{"formula": "PbIrPAs", "sg": "P3m1", "case": "biaxially strained by +2% in the (0001) plane, cell otherwise fixed", "xc": "DFT (r2SCAN)", "average DOS within approximately ±0.2 eV of the Fermi level [states/eV per atom]": 0.398, "⟨v_F⟩ [10⁵ m/s]": 6.473, "strain energy [meV/atom]": 10.41, "⟨σ_∥⟩ (tension positive) [GPa]": 3.266}
{"formula": "h-TiAl2", "xc": "DFT-PBE", "average DOS within approximately ±0.2 eV of the Fermi level [states/eV per atom]": 0.440}
{"formula": "Ti3PtSi4", "sg": "Pm", "case": "uniaxial [001] strain of -4.5%", "xc": "DFT-PBEsol", "average DOS within approximately ±0.2 eV of the Fermi level [states/eV per atom]": 0.661, "strain energy [meV/atom]": 9.528, "σ (uniaxial, tension positive) [GPa]": -4.330}
{"formula": "Sc3Mn3Sn2", "sg": "P-6m2", "xc": "AM05", "average DOS within approximately ±0.2 eV of the Fermi level [states/eV per atom]": 0.790, "spin polarization around the Fermi energy [%]": -32.68, "largest local spin magnetic moment μ_spin [μ_B]": 3.052}
{"formula": "CdAs", "sg": "P63/mmc", "xc": "DFT (r2SCAN)", "average DOS within approximately ±0.2 eV of the Fermi level [states/eV per atom]": 0.557, "⟨v_F⟩ [10⁵ m/s]": 7.684, "total-energy difference E − E_Pbca [meV/atom]": 282.8}
{"formula": "CsCl-type iron monoaluminide", "case": "+2% equibiaxial strain in (001)", "xc": "DFT-PBEsol", "average DOS within approximately ±0.2 eV of the Fermi level [states/eV per atom]": 1.158, "⟨v_F⟩ [10⁵ m/s]": 2.881, "spin polarization around the Fermi energy [%]": -77.73, "largest local spin magnetic moment μ_spin [μ_B]": 0.794, "observed": "unstrained FeAl (Pm-3m): ordered moment = 0 μB (for Fe)"}
{"formula": "Co3NiSi4", "sg": "R3", "case": "-1% equibiaxial strain in (11-20)", "xc": "DFT-PBEsol", "average DOS within approximately ±0.2 eV of the Fermi level [states/eV per atom]": 0.382, "strain energy [meV/atom]": 3.007, "⟨σ_∥⟩ (tension positive) [GPa]": -4.437}
{"formula": "SnPt2Se6", "sg": "P-3m1", "xc": "optB88-vdW", "average DOS within approximately ±0.2 eV of the Fermi level [states/eV per atom]": 0.099}
{"formula": "MnFePd3Ni3", "sg": "Amm2", "case": "+3% equibiaxial strain in (001)", "xc": "RPBE", "average DOS within approximately ±0.2 eV of the Fermi level [states/eV per atom]": 0.759, "spin polarization around the Fermi energy [%]": -54.43, "largest local spin magnetic moment μ_spin [μ_B]": 3.796, "strain energy [meV/atom]": 12.10, "⟨σ_∥⟩ (tension positive) [GPa]": 4.492}
{"formula": "NiAs-type chromium antimonide", "case": "FM ordering", "xc": "PW91", "average DOS within approximately ±0.2 eV of the Fermi level [states/eV per atom]": 0.516, "⟨v_F⟩ [10⁵ m/s]": 4.863, "spin polarization around the Fermi energy [%]": 29.92, "largest local spin magnetic moment μ_spin [μ_B]": 3.160, "observed": "CrSb (P63/mmc): ordered moment = 2.7 μB (for Cr, 298 K, neutron diffraction)"}
{"formula": "WCrCuAl5", "sg": "P4/mmm", "xc": "DFT-PBE", "remark": "doubtful", "average DOS within approximately ±0.2 eV of the Fermi level [states/eV per atom]": 0.154}
{"formula": "Y2Ni3PCl", "sg": "R3m", "xc": "DFT-PBEsol", "average DOS within approximately ±0.2 eV of the Fermi level [states/eV per atom]": 0.458}